First-principles data

Nb2Ru [Fmmm] | DFT (r2SCAN) | volume 17 Å³/atom
AgCdLiSe4Si [I-4, tetragonal] | DFT (PBEsol) | volume 24 Å³/atom
AlAs2Hf5Zr [Amm2, orthorhombic] | DFT (r2SCAN) | volume 20 Å³/atom
Al4Ca2PdPt5 [Cmmm, orthorhombic] | DFT (r2SCAN) | volume 18 Å³/atom
HfZr2TiO8 [C222] | DFT (PBEsol) | volume 13 Å³/atom
Sr3YPd4 [Cm] | DFT (PBEsol) (remark: doubtful: it relaxed to a cell whose proportions differ from the given one's by over 8%) | volume 25 Å³/atom
In4PAs2Sb [I-42m] | DFT (r2SCAN) | volume 29 Å³/atom
AlCa2Sn3Zn4 [C222, orthorhombic] | DFT (PBEsol) (remark: doubtful: it relaxed to a cell whose proportions differ from the given one's by over 8%) | volume 22 Å³/atom
H6HfK2 [P-62m, hexagonal] | DFT (r2SCAN) | volume 12 Å³/atom
Co2Ni5Pd2 [C2/m, monoclinic] | EAM (force field) | volume 12 Å³/atom
Ba2BiI [R-3m, rhombohedral] | DFT (PBEsol) | volume 45 Å³/atom
Se4Ta3Te2 [Cm, monoclinic] | HSE06+D3(BJ) | volume 22 Å³/atom
AlBaGa3O7 [P6_3, hexagonal] | MACE-MPA-0 (machine-learned potential) | volume 13 Å³/atom
Cu3NiAl4 [P4/mmm] | MACE-MPA-0 (machine-learned potential) | volume 13 Å³/atom
ordered CdI1.25Br0.75 [Pm, monoclinic] | PET-OMAD-S+D3(BJ) (machine-learned potential) | volume 30 Å³/atom
MnPd3Pt2 [C2, monoclinic] | PET-OMat-S (machine-learned potential) (remark: not the ground state) | volume 15 Å³/atom
CdHg2STe2 [Cmc2_1, orthorhombic] | DFT (PBEsol) | volume 31 Å³/atom
CoFe3Ni6Pt2V4 [C2, monoclinic] | DFT (PBEsol) | volume 12 Å³/atom
PtAl3InGa [I212121] | MACE-MPA-0 (machine-learned potential) | volume 19 Å³/atom
Br3CsCuFr3 [Amm2, orthorhombic] | DFT (r2SCAN) | volume 51 Å³/atom
NaS2Sc [R-3m, rhombohedral] | r2SCAN+rVV10 | volume 20 Å³/atom
C1b MnRhSb | LAK | volume 20 Å³/atom; vs experiment: volume = 19.34 Å³/atom (diffraction)
AgAuSc [P4/nmm, tetragonal] | r2SCAN+SOC | volume 18 Å³/atom
FO3ScSr2 [P4/nmm, tetragonal] | DFT (r2SCAN) | volume 15 Å³/atom